Computed values

| compound | symmetry | system | functional | remark | result | measured |
|---|---|---|---|---|---|---|
| AlAu2 | - | (110)-oriented film, t ≈ 8 Å, outermost Al atoms replaced with In | GGA-PBEsol | - | work function 4.29 eV | - |
| Ga4HfTiZr4 | P4/m | - | r²SCAN+SOC | doubtful | net magnetic moment 0.02 μB per atom | - |
| AsSc2Te | P63/mmc | (11-20) surface, 3.9 Å slab | r²SCAN | - | surface energy 0.80 J/m² | - |
| MnFeAl | P4/nmm | (100) surface, 11.2 Å film | PET-OMat-S (machine-learned potential) | - | surface energy 2.45 J/m² | - |
| BiAlO3 | P4mm | Hg substituting for Al, 1 in 8 | SevenNet-l3i5 (machine-learned potential) | - | substitution energy 8.32 eV | - |
| BiCaCu | P4/nmm | Sn_Bi defect, 1/8 substitution | rev-vdW-DF2 | doubtful: it includes the strain energy of another functional's geometry | substitution energy -0.04 eV | - |
| AlGa3N2P2 | R3m | (11-20) surface, 3.5 Å slab | HSE | doubtful: it includes the strain energy of another functional's geometry | surface energy 0.39 J/m² | - |
| Mo3N4Nb | P3m1 | C_N defect (site 4 of 8), 4.17% C doping | r²SCAN+D3(BJ)-ATM+SOC | - | density of states within about 0.4 eV of the Fermi level 0.350 states/eV per atom | - |
| FSSm | P4/nmm | (100) surface, 3.9 Å slab | r²SCAN | - | computed band gap 0.86 eV | bulk FSSm (P4/nmm): band gap 2.53 eV (optical absorption edge) |
| AuRh3Zn4 | Pmmm | Ni_Zn defect (next to 4 Au and 4 Rh), 1/16 substitution | r²SCAN+rVV10 | - | substitution energy 1.30 eV | - |
| Sc7Y3 | C2/m | (010) surface, 9.4 Å slab | HISS | - | density of states within about 0.2 eV of the Fermi level 1.401 states/eV per atom | - |
| Fe3Pt | R-3m | (0001) surface, 5.2 Å slab | GGA-PBEsol | - | surface energy 2.44 J/m² | - |
| CuNb2 | I4/mcm | - | r²SCAN+SOC | - | density of states within about 0.2 eV of the Fermi level 0.816 states/eV per atom | - |
| In2Te3 | R-3c | (10-11) surface, 9.2 Å slab | WC | doubtful: it includes the strain energy of another functional's geometry | surface energy 0.06 J/m² | - |
| CuAsO4 | C2/c | - | MACE-MPA-0 (machine-learned potential) | - | bulk modulus 22 GPa | - |
| Al2O3 | C2/c | (001) surface, 11.6 Å film | sX-LDA | - | computed smallest direct gap 5.278 eV | bulk Al2O3 (α, R-3c): band gap 8.8 eV (direct) |
| La2O6PdSc | C2/m | F_O defect (4-fold site), 1/18 substitution | SevenNet-0 (machine-learned potential) | - | substitution energy -1.41 eV | - |
| Be6NiZn | R-3m | (11-20) surface, 3.7 Å slab | SG4 | doubtful: it includes the strain energy of another functional's geometry | surface energy 1.92 J/m² | - |
| Ge2Si | P21 | (100) surface, 11.7 Å film with H-terminated surfaces | TPSS | - | computed smallest direct gap 1.239 eV | - |
| Nb | P63/mmc | (10-10) surface, 14.1 Å slab | vdW-DF3-opt1 | - | work function 4.24 eV | Nb (bcc, Im-3m): work function 4.3 eV |
| L12 TiCo3 | Pm-3m | - | LDA | - | density of states within about 0.4 eV of the Fermi level 1.509 states/eV per atom; spin polarisation near the Fermi level -11.28 %; largest spin moment on one atom 0.248 μB | - |
| CdO | Fm-3m | - | LDA | doubtful: the average over energy may be far from the value at the Fermi level itself, and can even change the other way | density of states within about 0.4 eV of the Fermi level 0.283 states/eV per atom | - |
| AuPSr | I-4m2 | - | MACE-MPA-0 (machine-learned potential) | - | bulk modulus 59 GPa | - |
| HfAt4 | P-1 | V substituting for Hf, 1 in 6 | r²SCAN+D3(BJ) | - | net spin moment of the cell 1 μB; largest spin moment on one atom 1.774 μB | - |